First-principles data

monoclinic Al2Mo3O12 by BLYP → static dielectric constant 7
ceria (CeO2) by optB88-vdW → calculated band gap 1.8 eV; vs observed: band gap = 3.19 eV
olivine LiMnPO4 by RPBE → volume 12 Å³/atom; vs observed: volume = 10.81 Å³/atom (diffraction)
PbFeO(BO3) [Pnma, No. 62] by revPBE → formation energy -1.5 eV/atom
Rh2Si [Pnma, No. 62] by PBE → volume 13 Å³/atom
Nb2CAs MAX phase by RPBE → isotropic shear modulus 117 GPa, isotropic Young's modulus 292 GPa, isotropic Poisson's ratio 0.252, elastic constant C11 318 GPa, elastic constant C12 106 GPa, elastic constant C13 150 GPa
SrCd2Sb2 [P-3m1, No. 164] by r²SCAN → cohesive energy 2.45 eV per atom
CrB-type NbB [Cmcm] by HSEsol → volume 11 Å³/atom; vs observed: volume = 11.39 Å³/atom (diffraction)
VCl3 [R-3, No. 148] by revPBE+D3 → lattice constant a 5.905 Å, lattice constant c 17.056 Å; vs observed: a = 6.012 Å (BiI3 type)
hexagonal Laves phase CaMg2 by BLYP → lattice constant a 6.270 Å, lattice constant c 10.125 Å; vs observed: a = 6.23, c = 10.12 Å (hexagonal, phase in as-cast multiphase Mg-Ca-Mn-Zr-Y alloy, XRD)
cubic BaF2 [Fm-3m] by HSE06 → formation energy -4.0 eV/atom; vs observed: formation enthalpy = -286.9 kcal/mol (single crystal, 298 K)
Cs2Hg3I8 [Cm] by revPBE+D3 (remark: it relaxed far from the starting structure) → volume 44 Å³/atom; vs observed: volume = 45.23 Å³/atom (294 K, diffraction)
NaH [Fm-3m] by PBE → lattice constant a 4.831 Å; vs observed: a = 4.89 Å (rock salt)
chernovite (YAsO4), using the r²SCAN-relaxed structure by evGW0 → calculated least direct gap 7.56 eV
Cd4As2Br3 [Pa-3] by r²SCAN → lattice constant a 12.742 Å; vs observed: a = 12.625 Å (150 K, diffraction)
cubic RbBH4 [F-43m] by vdW-DF2 → calculated band gap 5.9 eV
SbTeI [C2/m, No. 12] by BLYP (remark: it relaxed far from the starting structure) → formation energy -0.2 eV/atom; vs observed: formation enthalpy = -55.9 kJ/mol (at 298 K, by electromotive force measurements)
goslarite (ZnSO4·7H2O) by BEEF-vdW → bulk modulus 23 GPa
C49 ZrSi2 by revPBE+D3 → lattice constant a 3.645 Å, lattice constant b 14.359 Å, lattice constant c 3.626 Å; vs observed: a = 3.697, b = 14.74, c = 3.666 Å (powder, Debye-Scherrer X-ray diffraction, on the paper's own axes)
CaMn2O4 [Pbcm, No. 57] by LAK → longitudinal speed of sound 6.99 km/s, transverse speed of sound 4.10 km/s, Debye temperature 599 K
CoCO3 [R-3c, No. 167] by r2SCAN+rVV10 → calculated least direct gap 1.72 eV
rock-salt AgF [Fm-3m, No. 225] by r2SCAN+D3 (remark: the same as its TO mode, since it is a metal in this method) → LO phonon at Γ 202 cm⁻¹; vs observed: zone-centre LO phonon = 9.6 THz (NaCl structure)
AlOCl [Pmmn] by PBEsol → formation energy -2.4 eV/atom; vs observed: formation enthalpy = -794.8 kJ/mol, or -2.746 eV/atom (powder, 298 K, solution calorimetry)
ErPdSb [F-43m, No. 216] by HSE06 → volume 23 Å³/atom